{"compound": "Hf2Zr2Al3C6", "space_group": "P63/mmc", "method": "r²SCAN", "volume [Å³/atom]": 12.1}
{"compound": "monoclinic LiAl₂F₇", "space_group": "C2/c", "method": "r²SCAN", "modulus of elasticity in shear [GPa]": 59, "E [GPa]": 132}
{"compound": "rhombohedral CuGe₂SbTe₄", "space_group": "R3m", "method": "r²SCAN", "theoretical density [g/cc]": 6.32, "signed distance to the hull of all other phases (positive above) [meV/atom]": 92, "E_coh [eV per atom]": 2.93}
{"compound": "tetragonal Hf₂Zr₂CuAu", "space_group": "P4/mmm", "system": "(001)-oriented surface", "method": "r²SCAN", "workfunction [eV]": 4.44}
{"compound": "orthorhombic GaSeCl", "space_group": "Pnnm", "method": "the Wannier-Mott model (on r2SCAN's masses and permittivity)", "Wannier-Mott exciton binding energy [eV]": 0.134, "Wannier-Mott exciton radius [Å]": 11.4}
{"compound": "hexagonal LiIrTe", "space_group": "P6₃/mmc", "method": "r2SCAN+rVV10", "theoretical density [g/cc]": 11.23, "signed distance to the hull of all other phases (positive above) [meV/atom]": 686, "E_coh [eV per atom]": 3.90, "density of states at the Fermi level [per eV per atom]": 0.60}
{"compound": "orthorhombic Li₂NiOsIr₄", "space_group": "Pmm2", "system": "(001)-oriented surface, NSP calculation", "method": "r²SCAN", "surface energy per unit area [J m-2]": 2.36}
{"compound": "hexagonal RbCuSe", "space_group": "P6₃/mmc", "method": "HSE", "calculated smallest direct gap [eV]": 1.32}
{"compound": "rhombohedral TiSn₂GeO₆", "space_group": "R3m", "method": "r2SCAN with the gap of HSE06, with independent particles", "k_film(633 nm)": 0.00, "refractive index n of the film at 633 nm": 2.60}
{"compound": "CaGe2S2", "space_group": "P-3m1", "method": "r2SCAN+rVV10", "bulk modulus B_0 [GPa]": 58}
{"compound": "Tl2HgS2", "space_group": "P-1", "method": "r2SCAN+rVV10", "volume [Å³/atom]": 27.8}
{"compound": "Pb4Bi3", "space_group": "I-43d", "method": "r2SCAN+rVV10", "bulk modulus B_0 [GPa]": 48}
{"compound": "Cu6GeSi", "space_group": "Fm-3m", "method": "linear response in r2SCAN", "electron-phonon coupling constant λ": 0.30}
{"compound": "tetragonal Tc₂CuIn₈", "space_group": "P4/mmm", "method": "isotropic Eliashberg theory in PBEsol", "isotropic Migdal–Eliashberg critical temperature [K]": 0.6}
{"compound": "FeTeSe", "space_group": "Pmn21", "system": "(110) surface, no spin", "method": "r2SCAN+rVV10", "surface energy per unit area [J m-2]": 0.92}
{"compound": "HfTa2Nb5", "space_group": "P4/mmm", "method": "r²SCAN", "theoretical density [g/cc]": 11.25, "signed distance to the hull of all other phases (positive above) [meV/atom]": 42, "E_coh [eV per atom]": 6.77, "density of states at the Fermi level [per eV per atom]": 1.59}
{"compound": "Tl4In8SnSi2Te19", "space_group": "C2", "method": "HSE", "calculated smallest direct gap [eV]": 1.36}
{"compound": "Mn2HF3", "space_group": "Cmcm", "method": "r2SCAN+U", "largest atom-resolved magnetic moment [Bohr magnetons]": 4.10, "μ_0M [T]": 0.00, "E(lowest non-FM order) − E(FM) [meV per magnetic atom]": -26.5}
{"compound": "monoclinic BiWO₂", "space_group": "P2/c", "method": "r²SCAN", "remark": "the magnetic order is undecided", "magnetic moment per atom [μB per atom]": 0.00}
{"compound": "orthorhombic K₂BaHgSb₂", "space_group": "Pmc2₁", "method": "HSE06 with spin-orbit coupling", "E_g (HSE06+SOC) [eV]": 0.19, "HSE06 spin splitting at the valence band maximum [meV]": 19, "Rashba parameter at the valence band maximum (HSE06) [eV Å]": 1.04, "fraction of the valence-band-edge spin texture along a single axis (HSE06) [%]": 100, "overall single-axis fraction of the VBM spin texture (HSE06) [%]": 99, "HSE06 spin-splitting energy ΔE at the CBM [meV]": 19}
{"compound": "trigonal InGeTe₃", "space_group": "P-31m", "method": "r2SCAN+rVV10", "c-axis lattice thermal conductivity at room temperature from the Boltzmann transport equation with r2SCAN [W/m·K]": 0.76, "mean free path above which phonons carry half of the heat at room temperature (Boltzmann transport, r²SCAN) [nm]": 35.7, "τ_4ph⁻¹/τ_tot⁻¹ for heat-carrying modes (r2SCAN-BTE, T = 300 K) [%]": 7.0, "expt.": "InGeTe3 (R-3): thermal conductivity = 0.78 W/(m K) (polycrystal, 295 K, laser flash with Dulong-Petit heat capacity)"}
{"compound": "cubic Mn₂SiO₄ (manganese orthosilicate)", "space_group": "Fd-3m", "method": "r2SCAN+U", "magnetic moment per atom [μB per atom]": 0.00}
{"compound": "rhombohedral NaNiVO₄", "space_group": "R-3", "method": "r²SCAN", "modulus of elasticity in shear [GPa]": 34, "E [GPa]": 89}
{"compound": "CaAu2Si2", "space_group": "I4/mmm", "system": "(112) surface", "method": "GGA-PBEsol", "surface energy per unit area [J m-2]": 1.01}
{"compound": "cubic LiScGe", "space_group": "F-43m", "system": "temperature: 300", "method": "Boltzmann equation in PET-MAD, on a structure that the potential relaxed and DFT didn't", "directionally averaged lattice contribution to the thermal conductivity at room temperature (MLFF + BTE) [W/m·K]": 17.99, "κ_ph at room temperature along the most thermally conductive direction, from the BTE using a machine learning potential (MLP) [W/m·K]": 17.99, "smallest principal value of the MLIP-based BTE lattice thermal conductivity tensor at room temperature [W/m·K]": 17.99, "ratio of κ_L along the most conductive direction to that along the least conductive at room temperature (Boltzmann transport, ML interatomic potential)": 1.00, "average isotopically pure lattice thermal conductivity at room temperature (BTE, machine-learning potential) [W/m·K]": 18.63, "mean frequency-normalised phonon linewidth at room temperature from MLIP-based Boltzmann transport [%]": 0.74}
{"compound": "tetragonal MgHgSi₂As₄", "space_group": "I-4", "method": "r2SCAN+rVV10", "volume [Å³/atom]": 23.4}
{"compound": "BiTe4I", "space_group": "P3m1", "method": "r²SCAN", "formation enthalpy [eV per atom]": -0.16}
{"compound": "parsonsite (Pb₂UO₂(PO₄)₂)", "method": "HSE", "calculated smallest direct gap [eV]": 3.86, "theoretical density [g/cc]": 6.10, "signed distance to the hull of all other phases (positive above) [meV/atom]": -48, "expt.": "density = 6.29 g/cm³ (anhydrous parsonite)"}
{"compound": "orthorhombic CsNa₂Sn₂Cl₇", "space_group": "Fmm2", "method": "r²SCAN", "bulk modulus B_0 [GPa]": 12}
{"compound": "rocksalt barium selenide", "space_group": "Fm-3m", "method": "r2SCAN+rVV10", "volume [Å³/atom]": 36.1, "expt.": "volume = 35.94 Å³/atom (diffraction)"}
{"compound": "La3Au3Sb4", "space_group": "I-43d", "system": "temperature: 600, bands: hse06, carriers: holes, doping: 19", "method": "r2SCAN's bands fitted to HSE06's (with spin-orbit coupling)", "E_g of the adopted band structure in HSE06 with spin-orbit interaction [eV]": 0.77}
{"compound": "ZnAs", "space_group": "Pbca", "method": "r²SCAN", "theoretical density [g/cc]": 6.00, "signed distance to the hull of all other phases (positive above) [meV/atom]": 23, "E_coh [eV per atom]": 2.37}